- HgAg2GeSe3Te (space group Cm, #8), under 1 GPa: PET-OMAD-S+D3(BJ) (machine-learned potential) volume per atom 24.3 Å^3/atom
- TaZrAl (space group Cmme, #67): PBEsol (remark: without LO-TO splitting) top zone-centre optical mode 317 cm-1
- Ga2Se2Te (space group I41md), +3% biaxial strain in the (100) plane: LDA volume per atom 28.7 Å^3/atom [observed: unstrained Ga2Se2Te (I41md): volume 28.26 Å³/atom (diffraction)]
- SrNaP (space group P-62m, #189): PBEsol (remark: without LO-TO splitting) top zone-centre optical mode 246 cm-1
- Zr3S2Se4 (space group P-3m1, #164), +2% (0001) biaxial strain, out-of-plane dimension fixed: rVV10+SOC (remark: without LO-TO splitting) top zone-centre optical mode 291 cm-1
- Ca2YAgSe4 (space group P2/m): r2SCAN harmonic mean of the directional hole effective masses 0.573 m0
- BiNa2Cs (space group R-3m, #166): r2SCAN harmonic mean of the directional hole effective masses 0.178 m0
- Sc2GaN3 (space group P-3m1), +1% biaxial strain in the (0001) plane, other dimensions held: r2SCAN E_strained − E_unstrained 3.489 meV atom⁻¹, average in-plane stress (tensile positive) 5.385 GPa
- SrMoAsO6 (space group P312): r2SCAN (remark: without LO-TO splitting) top zone-centre optical mode 740 cm-1
- AlInZnSeTe3 (space group P1, #1): r2SCAN ΔHf -0.61 eV per atom
- Ga2IrSc (space group Cmcm, #63), -1.5% axial strain in the [010] direction: vdW-DF2 (remark: doubtful: it relaxed to a cell whose proportions differ from the given one's by over 8%) volume per atom 18.5 Å^3/atom
- OsCaBaO6 (space group P3, #143): sX-LDA (remark: doubtful: it includes the strain energy of another functional's geometry) alloy formation enthalpy from the P-3 parent compounds Ca2OsO6 and Ba2OsO6 31.89 meV atom⁻¹
- ScSrBaSbO6 (space group Cm, #8): HSE06 calculated bandgap energy 5.49 eV
- TiZnF6 (space group R-3, #148): HSE06+BSE binding energy of the lowest zero-momentum exciton 2.415 eV, energy of the lowest optically active exciton 4.674 eV, n at 589 nm including e–h interaction 1.697
- CdPb4Se2Te3 (space group R3m, #160): GFN1-xTB (tight binding) lowest optical phonon frequency at Γ (imaginary shown as negative) 41.74 cm-1
- ordered AlAs0.2Sb0.8 (space group R3m, #160), +1% axial strain in the [1-100] direction: PET-OMat-S (machine-learned potential) E_strained − E_unstrained 0.699 meV atom⁻¹, uniaxial stress σ (positive in tension) 0.768 GPa
- GaAlAu4Ba2Ge2 (space group C222, #21): rev-vdW-DF2 volume per atom 23.6 Å^3/atom
- CuSrSF (space group P4/nmm, #129): r2SCAN (remark: without LO-TO splitting) top zone-centre optical mode 328 cm-1
- RuLiCl6 (space group R-3, #148): r2SCAN (remark: not the ground state) ΔHf -0.97 eV per atom
- H2InCl5 (space group P1, #1): r2SCAN+D3(BJ) volume per atom 24.0 Å^3/atom
- Ga8NP7 (space group P-4m2): r2SCAN volume per atom 18.9 Å^3/atom
- Hg4MgSe2Te3 (space group R3m, #160): MACE-MPA-0 (machine-learned potential) bulk modulus K 36 GPa
- Pb7SnSe8 (space group P4/mmm): PBEsol C44 17.20 GPa, ν (Hill average) 0.267, speed of sound (longitudinal, polycrystalline) 3.401 km/s, shear sound speed (polycrystalline) 1.917 km/s, θD^el 208.6 K
- ordered Sn0.9Si0.1 (space group R3m, #160), biaxial ε∥ = +3%, (0001) plane: r2SCAN unit cell dimension a 4.706 Å, unit-cell parameter c 55.17 Å, density 5.162 g/cm³, mean nearest-neighbor separation 2.798 Å, shortest bond length from Sn to its first coordination sphere 2.618 Å, distance from Sn to its farthest first-shell neighbor 2.868 Å
- ordered MgTe0.25Se0.75 (space group Pm-3m, #221), biaxial ε∥ = +2%, (111) plane: PBEsol+D3(BJ)-ATM lowest optical phonon frequency at Γ (imaginary shown as negative) 49.20 cm-1
- Ni2ZnSb (space group Fm-3m, #225): optB88-vdW (remark: without LO-TO splitting) top zone-centre optical mode 159 cm-1
- BiAgOTe (space group P4/nmm, #129), under +2.25% shear between [001] and [110]: r2SCAN (remark: doubtful: the cell may not be fully relaxed) τ 0.551 GPa
- ZrTi3Si4 (space group Cm), +2% uniaxial strain along [100], other dimensions held: PBEsol (remark: without LO-TO splitting) top zone-centre optical mode 459 cm-1
- ordered Ti3Te0.5Se1.5 (space group Amm2, #38): LDA mean density of states in a window of roughly ±0.4 eV centred on EF 0.703 states/eV per atom
- HfMgF6 (space group Fm-3m, #225): PBEsol calculated direct gap Eg,dir 7.579 eV
- NiZnMg2 (space group P4/mmm, #123): PBEsol (remark: without LO-TO splitting) top zone-centre optical mode 321 cm-1
- MgLaAuGa (space group F-43m): PBEsol volume per atom 22.0 Å^3/atom